Simulation summary

| Formula | Space group | System | Functional | Remark | Computed band gap [eV] | experiment |
|---|---|---|---|---|---|---|
| HfSiN₂O | Cm | on the lattice of GeSiN2O | PBE0 | - | 5.36 | - |
| rhombohedral antimony | R-3m | -1.5% biaxial strain in the (0001) plane | LDA+SOC | - | 0.00 | unstrained Sb (amorphous): band gap = 0.1 eV |
| InAlO3 | R3c | +0.75% biaxial strain in the (0001) plane | HSE06@PBE | - | 3.95 | - |
| MgPbC₂N₄ | C2/m | - | DFT (PBE) | - | 0.98 | - |
| Na2FeO3 | Cmc21 | +0.5% biaxial strain in the (001) plane | PBE0 | doubtful: the step to a band edge, which was taken from another method's bands, may not hold here | 2.87 | - |
| GaInO₃ | R3m | - | HSE06@PBE | - | 1.84 | GaInO3 (β-Ga2O3 type, C2/m): band gap = 3.3 eV (approximate) |
| titanium dioxide | P6₄22 | - | DFT (PBEsol) | - | 3.43 | TiO2 (tetragonal): band gap = 3.1 eV |
| ordered AlP₀.₇₅As₀.₂₅ | Amm2 | +2.4% uniaxial strain along [010] | GW (G0W0@PBE) | - | 2.01 | - |
| BST50 | Pmm2 | - | HSE06 hybrid DFT | - | 3.47 | Ba0.5Sr0.5TiO3 (alloy, Pm-3m): optical gap = 3.2 eV (film, spin-coated at 8000 rpm on Si(100), annealed 850 C, reflectance Tauc plot) |
| wurtzite boron arsenide | - | - | DFT (PBEsol) | - | 1.01 | BAs (F-43m): band gap = 1.8 eV (approximate value) |
| Ba₂ZrSnO₆ | Fm-3m | at 6 GPa | GW (G0W0@PBE) | - | 6.19 | BaZr0.5Sn0.5O3 (alloy, Pm-3m) at ambient pressure: band gap = 4.2 eV (UV-vis diffuse reflectance at room temperature) |
| CuPt-type In₀.₅Al₀.₅P | - | - | DFT (PBEsol) | - | 1.27 | In0.5Al0.5P (alloy, F-43m): smallest direct gap = 2.61 eV (film, 6e+17 carriers per cm³, p-type cladding layer in laser structure, photoreflectance) |
| PrAlSn | I4₁md | +3% biaxial strain in the (001) plane, other dimensions held | DFT (PBE) | - | 0.00 | - |
| LuScTe₂ | R-3m | - | SCAN | - | 0.00 | - |
| Au₂PdAg | F-43m | - | DFT (PBE) | - | 0.00 | - |
| InAlSb2 | R3m | - | PBE0@PBE | - | 1.71 | - |
| LuScSi₂O₇ | C2 | at 8 GPa | r²SCANh | - | 6.52 | - |
| CuBiSCl₂ | Cmcm | -3% uniaxial strain along [010], other dimensions held | DFT (PBE) | - | 0.61 | unstrained CuBiSCl2 (Cmcm): band gap = 1.44 eV (polycrystal, optical transmission) |
| BiFe₂AlO₆ | R3 | +1.2% shear strain between [1-100] and [0001] | DFT (PBE) | - | 0.58 | - |
| ordered W₀.₂₅Mo₀.₇₅Se₂ | P-6m2 | - | DFT-LDA | - | 0.72 | - |
| BaPbSr₂Hf₄O₁₂ | I4/mmm | -0.5% biaxial strain in the (001) plane | PBE0@PBE | - | 5.81 | - |
| Cd₃ZnS₃Se | Pm | +2.25% uniaxial strain along [010] | r2SCAN meta-GGA | - | 1.62 | - |
| Hf₄CN₃ | Pm-3m | +1% biaxial strain in the (001) plane | r²SCAN+rVV10 | - | 0.00 | - |
| HgGeTe2 | - | sheet, -1.2% biaxial strain in its plane | RPBE | - | 0.24 | - |